Computed values

compound, space group, case, theory, result, expt.
RbHgBiBr6, "P312, #149", "neutral Ar at an interstitial site (Ar_i), 27-atom host supercell", DFT-PBEsol, largest shift of a host atom 0.953 Å, -
Mn2Rh3Si, Cmmm, "(010) surface, 12.6 Å film", MACE-MPA-0 (machine-learned potential), surface energy 1.86 J/m2, -
LaPd4Al3, "C2/m, #12", -, AM05, density of states within about 0.4 eV of the Fermi level 0.491 states/eV per atom, -
tetradymite-type Sb2SeTe2, -, "Bi dopant on a Sb site (BiSb), 1/14 substitution", HSE06+D3(BJ), calculated widest gap near the Fermi level 0.491 eV; calculated gap between filled and empty levels 0.491 eV, "undoped Sb2SeTe2 (R-3m): band gap 0.34 eV (296 K, optical transmission)"